SevenNet-0 (machine-learned potential) run on AlB2-type yttrium disilicide, under uniaxial strain of +2.4% in the [1-100] direction finished: mean atomic volume = 19 Å³ per atom; vs experimental value: unstrained YSi2 (P6/mmm): volume = 17.53 Å³/atom (diffraction)
PET-OMAD-S (machine-learned potential) run on GaAl2B2P5 in Imm2, no. 44 finished: mean atomic volume = 16 Å³ per atom
r²SCAN run on W3Ru in Immm, no. 71 finished: mean atomic volume = 15 Å³ per atom
HSE run on YbPdAu4 in F-43m, no. 216 finished: mean atomic volume = 20 Å³ per atom
EAM (force field) run on ZrNi6Al in P4/mmm, no. 123, under biaxial strain of -3% in the (110) plane finished: mean atomic volume = 12 Å³ per atom
SevenNet-l3i5 (machine-learned potential) run on Tl3TeBr in C2/m finished: mean atomic volume = 39 Å³ per atom
r²SCAN run on HfV2O4 in Imma, no. 74 finished: mean atomic volume = 10 Å³ per atom
r2SCAN+SOC run on Zr2GeC in R3m, no. 160 finished: mean atomic volume = 17 Å³ per atom
PET-OMat-S (machine-learned potential) run on Mn3Ni2 in Immm finished: mean atomic volume = 11 Å³ per atom
r²SCAN run on Ta2Ni in P4/nmm, no. 129 finished: mean atomic volume = 16 Å³ per atom; vs experimental value: Ta2Ni (I4/mcm): volume = 15.69 Å³/atom (diffraction)
GGA-PBEsol run on Zr3In in P63/mmc, no. 194 finished: mean atomic volume = 22 Å³ per atom; vs experimental value: Zr3In (Pm-3m): volume = 22.18 Å³/atom (diffraction)
r²SCAN run on ZnMoN2 in P63/mmc, no. 194, under biaxial strain of +0.5% in the (0001) plane finished: mean atomic volume = 10 Å³ per atom
r²SCAN run on Ni5Al3 in Cmmm, no. 65 finished: mean atomic volume = 11 Å³ per atom
SG4 run on SnGe3S2Se2 in R3m, no. 160, at a pressure of 3 GPa finished: mean atomic volume = 20 Å³ per atom
MACE-MPA-0 (machine-learned potential) run on TaSi in P-6m2, no. 187 (remark: doubtful: it relaxed to a cell whose proportions differ from the given one's by over 8%) finished: mean atomic volume = 16 Å³ per atom
DFT-LDA run on MgCdS2 in R3m, no. 160, under biaxial strain of -0.75% in the (0001) plane finished: mean atomic volume = 23 Å³ per atom
HSE run on Co2N in Pnnm, +1.6% biaxial strain in the (001) plane finished: mean atomic volume = 9 Å³ per atom; vs experimental value: unstrained Co2N (Pnnm): volume = 9.52 Å³/atom (diffraction)
BLYP run on CaYPt2 in Amm2, no. 38 finished: mean atomic volume = 24 Å³ per atom
OFR2 run on AlPtS2 in R-3m, no. 166 finished: mean atomic volume = 18 Å³ per atom
HSEsol run on Ti6Mo2CuNi3 in I4mm, no. 107 finished: mean atomic volume = 14 Å³ per atom
SG4 run on MoWSi2C4 in P3m1, no. 156 finished: mean atomic volume = 11 Å³ per atom
DFT-LDA run on NaBO2 (sodium metaborate) in Cmc21, no. 36, under uniaxial strain of +1.5% in the [010] direction (remark: doubtful: it relaxed to a cell whose proportions differ from the given one's by over 8%) finished: mean atomic volume = 12 Å³ per atom; vs experimental value: unstrained NaBO2 (R-3c): volume = 11.08 Å³/atom (diffraction)
GGA-PBEsol run on LiCaSb in P4/nmm, no. 129 finished: mean atomic volume = 24 Å³ per atom
PET-OMAD-S (machine-learned potential) run on CuBC4N4 (copper(I) tetracyanoborate) in P-43m, no. 215, under biaxial strain of +2.4% in the (111) plane finished: mean atomic volume = 16 Å³ per atom
r²SCAN run on Hf2CN in P4/nmm, no. 129 finished: mean atomic volume = 12 Å³ per atom
DFT-LDA run on InAl4N5 in R-3m, at 12 GPa finished: mean atomic volume = 9 Å³ per atom
MACE-MPA-0 (machine-learned potential) run on wurtzite CdS in P63mc finished: mean atomic volume = 26 Å³ per atom; vs experimental value: volume = 25.12 Å³/atom (diffraction)
r²SCAN run on double perovskite Na2LiAlH6 finished: mean atomic volume = 10 Å³ per atom
r²SCAN run on In3GaN4 in P-4m2, no. 115 finished: mean atomic volume = 14 Å³ per atom
MACE-MPA-0 (machine-learned potential) run on LiZrBi in P4/nmm, no. 129 finished: mean atomic volume = 25 Å³ per atom
HSE run on MgLaAg2 in R-3m, no. 166 finished: mean atomic volume = 24 Å³ per atom
MS-PBEl run on FeOsRhGe in F-43m, no. 216 finished: mean atomic volume = 13 Å³ per atom